DFT results

Crystal, Symmetry, System, Method, Remark, Result, expt.
CaNbAsSe, P63mc, -, HSE06 hybrid DFT, -, calculated E_gap 0.5 eV, -
LiVMo3O12, R3, -, r2SCAN+rVV10, -, mass per unit volume 4.52 g/cc; cohesive energy 5.65 eV atom⁻¹, -
RbNbBr6, I-4, "temperature: 600, doping: 21", a constant relaxation time in r2SCAN with spin-orbit coupling, -, "CRTA Seebeck coefficient α at an n-type doping level of 10²¹ cm⁻³ and 600 K -172 μV K⁻¹; p-type Seebeck coefficient S (CRTA, p = 10²¹ cm⁻³, T = 600 K) 179 μV K⁻¹", -
BaTiWO6, P312, -, HSE06 hybrid DFT, -, mean atomic volume 15 A^3/atom, -
PbZrTe, P4/nmm, -, r2SCAN meta-GGA, -, E_f -0.6 eV atom⁻¹, -
Pb2MgWO6, Pmn21, -, HSE06 hybrid DFT, -, calculated E_gap 3.5 eV, -
CrB-type CaSi, -, -, r2SCAN meta-GGA, -, mass per unit volume 2.39 g/cc; decomposition energy (negative if stable) -62 meV atom⁻¹; cohesive energy 3.98 eV atom⁻¹; density of states at the Fermi energy 0.37 per eV per atom, density 2.386 g/cm³ (X-ray)
Y4MgAg3, Im-3m, -, r2SCAN meta-GGA, -, E_f -0.3 eV atom⁻¹, -
Cd4AsSe2Cl, Pm, -, "r2SCAN+rVV10, averaged at 300 K", -, avg. m_h* 0.45 m₀, -
CrB-type VB, Cmcm, -, DFT (PBEsol), -, ρ(300 K) 9 micro-ohm cm, resistivity 35 μΩ cm (CrB type)
TlIClF, P21/m, -, HSE06 hybrid DFT, -, "calculated smallest direct band-gap energy E_g,dir 3.23 eV", -
ThSn4Sb5, R-3m, -, r2SCAN meta-GGA, -, "hyperbolic bandwidth 0.00 eV; chroma C* 3; L* 88; CIELAB a* -2; CIE b* -2; minimum principal-axis plasma energy ħω_p,min 2.72 eV", -
NiSi2P3, Cc, -, "PBEsol, quasi-harmonic to first order", -, "PBEsol coefficient of linear thermal expansion (CLTE) at 300 K, averaged over the three axes 3.0 ppm/°C; average linear thermal expansion coefficient from 300 to 1000 K calculated with PBEsol 4.3 ppm/°C; average Grüneisen parameter at 300 K (PBEsol) 0.49; thermal pressure coefficient αK_T at 300 K (PBEsol) 0.99 MPa/K", -
Ba3GeN, Pnma, -, "a learned potential, on a structure that the potential relaxed and DFT didn't", -, "MLIP-relaxed volume (no DFT relaxation) 30.94 A^3/atom; MLFF formation energy E_form of the MLFF-optimised structure without DFT re-optimisation -0.541 eV atom⁻¹; machine-learned force field energy above the hull of competing phases (MLFF-optimised geometry, not optimised by DFT) 51 meV atom⁻¹", -
K3BiO4, P2/c, -, r2SCAN meta-GGA, -, E_f -1.4 eV atom⁻¹, -
LiMg2Ag, P4/mmm, -, r2SCAN meta-GGA, -, ρ(300 K) 6 micro-ohm cm, -
CaPbS2, I41/amd, -, HSE06 hybrid DFT, -, calculated E_gap 2.0 eV, -
Zn2SnGeAs4, I-4, -, r2SCAN meta-GGA, -, calculated Kane energy at the minimum direct band gap 14.69 eV; calculated absorption onset relative to the band gap 0.19 eV, -
c-BN, -, -, G0W0 with spin-orbit coupling, -, calculated E_gap 6.6 eV, band gap 6.5 eV (cubic)
LiLuTl2, P4/mmm, -, r2SCAN meta-GGA, the magnetic order is undecided, maximum atomic magnetic moment μ_max 0.12 μB; J_s 0.03 T; magnitude of the spin polarisation of the Fermi-level density of states 1 %; E(lowest non-FM order) − E(FM) 1 meV per magnetic atom, -
Pt2O3F2, C2/m, -, r2SCAN meta-GGA, -, mass per unit volume 9.10 g/cc; cohesive energy 3.95 eV atom⁻¹, -
HfSeS, P3m1, -, r2SCAN+rVV10, -, mass per unit volume 6.74 g/cc; decomposition energy (negative if stable) 2 meV atom⁻¹; cohesive energy 5.83 eV atom⁻¹, -
LiBa2Bi3, I4mm, -, r2SCAN+rVV10, -, mass per unit volume 7.36 g/cc; decomposition energy (negative if stable) 73 meV atom⁻¹; cohesive energy 3.15 eV atom⁻¹; density of states at the Fermi energy 0.53 per eV per atom, -
YSnP2, R-3m, -, linear response in r2SCAN, -, electron-phonon coupling constant 0.56, -
UB2O6, C2, -, "r2SCAN, of the electrons alone, at long wavelengths", -, optical anisotropy Δn 0.190; n 1.789, -
LaRh2Ge2, I4/mmm, -, r2SCAN meta-GGA, -, mass per unit volume 8.66 g/cc; decomposition energy (negative if stable) -58 meV atom⁻¹; density of states at the Fermi energy 0.50 per eV per atom, -
NbS2Cl2, C2/m, -, optB86b-vdW, -, mean atomic volume 22 A^3/atom, volume 21.75 Å³/atom (diffraction)
NdAgSb2, P4/nmm, -, r2SCAN+rVV10, 4f moments left out, net magnetization 0.0 μ_B/atom, -
YPt2, Cmcm, -, r2SCAN meta-GGA, -, E_f -1.2 eV atom⁻¹, -
Rb4Ba5W7O28, P2, -, r2SCAN meta-GGA, -, mean atomic volume 19 A^3/atom, -
AgScSe2, P3m1, -, r2SCAN+rVV10, -, mean atomic volume 23 A^3/atom, -
TaO2(ClO2), P21, -, DFT (PBE), without LO-TO splitting, highest-frequency Γ mode without LO–TO splitting 908 cm-1, -